Computed values

evGW0@r2SCAN run on Rb2K2HgP2 (R-3m), As_P, 1 in 8 finished: theoretical widest band gap in the vicinity of the Fermi level = 1.849 eV, theoretical HOMO-LUMO energy gap ΔE_HL = 1.849 eV
HSE06+D3(BJ) run on In4Ga4SSe7 (Cm), Sn substituting for Ga (site 1 of 4), 1 in 8 (remark: doubtful) finished: theoretical widest band gap in the vicinity of the Fermi level = 0.665 eV, total magnetic moment per cell = 0.000 μB, max. atomic spin moment m_s = 0.001 μB
r2SCAN0 run on chalcopyrite zinc germanium phosphide (I-42d) finished: theoretical widest band gap in the vicinity of the Fermi level = 2.752 eV, theoretical HOMO-LUMO energy gap ΔE_HL = 2.752 eV [measured: band gap = 2.05 eV (experimental pseudodirect gap quoted from Landolt-Börnstein)]
GGA-PBEsol run on CaSn2O4 (Imma), Ge_Sn (6-fold site), 1 in 8 finished: theoretical widest band gap in the vicinity of the Fermi level = 1.233 eV, theoretical HOMO-LUMO energy gap ΔE_HL = 1.233 eV
HSE run on BaBF5 (Pmn21), Al substituting for B, 1 in 4 finished: theoretical widest band gap in the vicinity of the Fermi level = 9.391 eV, theoretical HOMO-LUMO energy gap ΔE_HL = 9.391 eV
HISS run on beta-HfMo2O8 (C2/c), Se substituting for O (3-fold site), 1 in 32 finished: theoretical widest band gap in the vicinity of the Fermi level = 2.830 eV, theoretical HOMO-LUMO energy gap ΔE_HL = 2.830 eV
DFT-LDA run on In2Al3PSb4 (Imm2), P_Sb^0 (site 1 of 4), 50-atom cell finished: theoretical widest band gap in the vicinity of the Fermi level = 0.222 eV, theoretical HOMO-LUMO energy gap ΔE_HL = 0.222 eV
HSE run on RbCa2Cl5 (Immm), O_i^0, 32-atom cell finished: theoretical widest band gap in the vicinity of the Fermi level = 5.896 eV, theoretical HOMO-LUMO energy gap ΔE_HL = 5.896 eV
HSE run on gamma-calcium sulfate (P6422) finished: theoretical widest band gap in the vicinity of the Fermi level = 7.571 eV, theoretical HOMO-LUMO energy gap ΔE_HL = 7.571 eV
HISS run on MgBi2F12 (P-1), Cl_F (site 4 of 6), 1 in 24 finished: theoretical widest band gap in the vicinity of the Fermi level = 5.690 eV, theoretical HOMO-LUMO energy gap ΔE_HL = 3.911 eV
r2SCAN0 run on Cd2Sn3ZnO6 (Cm) (remark: doubtful) finished: theoretical widest band gap in the vicinity of the Fermi level = 1.368 eV
GW (G0W0 from HSE06) run on Sn2Nb2O7 (C2/m) finished: theoretical widest band gap in the vicinity of the Fermi level = 3.694 eV, theoretical HOMO-LUMO energy gap ΔE_HL = 3.694 eV [measured: Sn2Nb2O7 (pyrochlore, cubic, Fd-3m): band gap = 2.22 eV (powder, UV-vis diffuse reflectance)]
HSE run on Cs2CdS2 (Ibam), P_S, 1 in 12 finished: theoretical widest band gap in the vicinity of the Fermi level = 1.527 eV, theoretical HOMO-LUMO energy gap ΔE_HL = 1.527 eV, total magnetic moment per cell = 1 μB, max. atomic spin moment m_s = 0.548 μB
DD-RSH-CAM run on Rb2NbSeCl5 (I4mm) finished: theoretical widest band gap in the vicinity of the Fermi level = 3.764 eV, theoretical HOMO-LUMO energy gap ΔE_HL = 3.764 eV
evGW0@r2SCAN run on Ga2SiO5 (Cmcm), Ni_Ga, 25% Ni (remark: doubtful) finished: theoretical widest band gap in the vicinity of the Fermi level = 2.111 eV
HSE run on BaLaCuS2Se (Cmcm), neutral Ba vacancy, 36-atom cell finished: theoretical widest band gap in the vicinity of the Fermi level = 1.967 eV, total magnetic moment per cell = 2 μB, max. atomic spin moment m_s = 0.302 μB
N12 run on wolframite-type indium vanadate, Se_In, 1 in 8 finished: theoretical widest band gap in the vicinity of the Fermi level = 1.524 eV, theoretical HOMO-LUMO energy gap ΔE_HL = 0.150 eV
r²SCAN run on H6AlO4I (C2/c), S_I, 1 in 4 finished: theoretical widest band gap in the vicinity of the Fermi level = 3.215 eV, theoretical HOMO-LUMO energy gap ΔE_HL = 1.196 eV
EV93 run on Al7As2Sb5 (Cm) finished: theoretical widest band gap in the vicinity of the Fermi level = 0.708 eV, theoretical HOMO-LUMO energy gap ΔE_HL = 0.708 eV
HSE run on BaLu2O4 (Fd-3m) finished: theoretical widest band gap in the vicinity of the Fermi level = 4.437 eV, theoretical HOMO-LUMO energy gap ΔE_HL = 4.437 eV
HSE run on YRhF6 (R-3), Pb_Rh, 1 in 4 (remark: doubtful: it relaxed to a cell whose proportions differ from the given one's by over 8%) finished: theoretical widest band gap in the vicinity of the Fermi level = 1.850 eV, theoretical HOMO-LUMO energy gap ΔE_HL = 1.078 eV, total magnetic moment per cell = 1 μB, max. atomic spin moment m_s = 0.280 μB
HSE run on Ga2Al2PAs3 (Amm2), In_Al (next to 2 As and 2 P), 1 in 8 finished: theoretical widest band gap in the vicinity of the Fermi level = 1.917 eV, theoretical HOMO-LUMO energy gap ΔE_HL = 1.917 eV
DD-RSH-CAM run on trigonal silver fulminate (AgNCO), Si_C, 1 in 6 finished: theoretical widest band gap in the vicinity of the Fermi level = 3.813 eV, theoretical HOMO-LUMO energy gap ΔE_HL = 3.813 eV
HISS run on α-germanium monosulfide finished: theoretical widest band gap in the vicinity of the Fermi level = 1.965 eV, theoretical HOMO-LUMO energy gap ΔE_HL = 1.965 eV [measured: band gap = 1.65 eV (orthorhombic, direct)]
HSE run on CsAgBr2Cl (I4/mmm), v_Ag^0 (next to 4 Br and 2 Cl), 30-atom cell finished: theoretical widest band gap in the vicinity of the Fermi level = 3.044 eV, theoretical HOMO-LUMO energy gap ΔE_HL = 0.000 eV
r2SCAN+rVV10 run on RhSi3As2 (P1), Ir_Rh (site 1 of 2), 1 in 6 finished: theoretical widest band gap in the vicinity of the Fermi level = 0.652 eV, theoretical HOMO-LUMO energy gap ΔE_HL = 0.652 eV
GGA-PBEsol run on Ga5AlAs3Sb3 (Cm) finished: theoretical widest band gap in the vicinity of the Fermi level = 0.212 eV, theoretical HOMO-LUMO energy gap ΔE_HL = 0.212 eV
GGA-PBEsol run on Cd4HgS4Se (Cm), v_S^0 (site 2 of 4), 30-atom cell finished: theoretical widest band gap in the vicinity of the Fermi level = 0.651 eV, theoretical HOMO-LUMO energy gap ΔE_HL = 0.651 eV
DD-r2SCANH run on Ba2HgS3 (Pnma), v_S^0 (site 3 of 3), 48-atom cell finished: theoretical widest band gap in the vicinity of the Fermi level = 2.561 eV, theoretical HOMO-LUMO energy gap ΔE_HL = 2.561 eV
HSE06+D3(BJ) run on ordered Hf0.8Ti0.2Se2 (P-3m1) finished: theoretical widest band gap in the vicinity of the Fermi level = 0.755 eV, theoretical HOMO-LUMO energy gap ΔE_HL = 0.755 eV
HSEsol run on SrSnF6 (P312) finished: theoretical widest band gap in the vicinity of the Fermi level = 7.974 eV, theoretical HOMO-LUMO energy gap ΔE_HL = 7.974 eV
DFT-LDA run on Cs2PdH2 (Pnnm), v_Pd^0, 30-atom cell finished: theoretical widest band gap in the vicinity of the Fermi level = 1.899 eV, theoretical HOMO-LUMO energy gap ΔE_HL = 1.899 eV